Calculated properties

With optB88-vdW, we obtain for In3GaSe2S2 (R3m, No. 160) (remark: without LO-TO splitting) a highest-frequency Γ mode without LO–TO splitting of 278 cm-1.
With r2SCAN, we obtain for Pt7Ni (Fm-3m) (+1% biaxial strain in the (001) plane) (remark: doubtful: the differences between the cells may be largely numerical noise or rounding; without LO-TO splitting) a highest-frequency Γ mode without LO–TO splitting of 201 cm-1.
With SevenNet-0 (machine-learned potential), we obtain for IrPS (P213) (+3.6% uniaxial strain along [001]) (remark: without LO-TO splitting) a highest-frequency Γ mode without LO–TO splitting of 359 cm-1.
Calculations on NaLiBe2As2 (P-3m1, No. 164) with AM05 (remark: without LO-TO splitting) yield a highest-frequency Γ mode without LO–TO splitting of 596 cm-1.
Calculations on NaAlS2 (P-3m1, No. 164) with vdW-DF-C09 (remark: without LO-TO splitting) yield a highest-frequency Γ mode without LO–TO splitting of 452 cm-1.
With PET-OMat-S (machine-learned potential), we obtain for Hg2Zn3S2Te3 (R3m) (remark: without LO-TO splitting) a highest-frequency Γ mode without LO–TO splitting of 299 cm-1.
With HSE06, we obtain for RbYRuH6 (F-43m, No. 216) (remark: without LO-TO splitting) a highest-frequency Γ mode without LO–TO splitting of 1792 cm-1.
Calculations on V6RhPd (Pm-3, No. 200) with PBEsol (remark: without LO-TO splitting) yield a highest-frequency Γ mode without LO–TO splitting of 292 cm-1.
With HISS, we obtain for AgSbF6 (R-3, No. 148) (under 6 GPa) (remark: without LO-TO splitting) a highest-frequency Γ mode without LO–TO splitting of 693 cm-1.
Calculations on CaIrAg (Imma, No. 74) with PBEsol (remark: without LO-TO splitting) yield a highest-frequency Γ mode without LO–TO splitting of 239 cm-1.
Calculations on Li2BaSnO4 (I-42m, No. 121) (with the lattice vectors of Li2BaGeO4) with r2SCAN (remark: without LO-TO splitting) yield a highest-frequency Γ mode without LO–TO splitting of 665 cm-1.
With HSE06, we obtain for HgSc2SeTe3 (P1, No. 1) (remark: without LO-TO splitting) a highest-frequency Γ mode without LO–TO splitting of 277 cm-1.
Calculations on ZrMoSe3Te (P3m1, No. 156) with rVV10 (remark: without LO-TO splitting) yield a highest-frequency Γ mode without LO–TO splitting of 277 cm-1.
Calculations on delafossite AgGaO2 (R-3m, No. 166) (+2% strain applied along the [11-20] axis) with PBEsol (remark: without LO-TO splitting) yield a highest-frequency Γ mode without LO–TO splitting of 649 cm-1. Experimentally, unstrained AgGaO2 (3-layer polytype, R-3m) has a highest zone-centre phonon of 674 cm⁻¹ (powder, Raman).
Calculations on Rh2O3(II)-type In2O3 (-1.5% strain applied along the [010] axis) with PBEsol (remark: without LO-TO splitting) yield a highest-frequency Γ mode without LO–TO splitting of 602 cm-1. As measured, unstrained In2O3 (cubic bixbyite, Ia-3) has a highest zone-centre phonon of 628 cm⁻¹ (powder, 300 K, Raman scattering).
With PBEsol, we obtain for LiRuSb2O6 (R3, No. 146) (remark: without LO-TO splitting) a highest-frequency Γ mode without LO–TO splitting of 544 cm-1.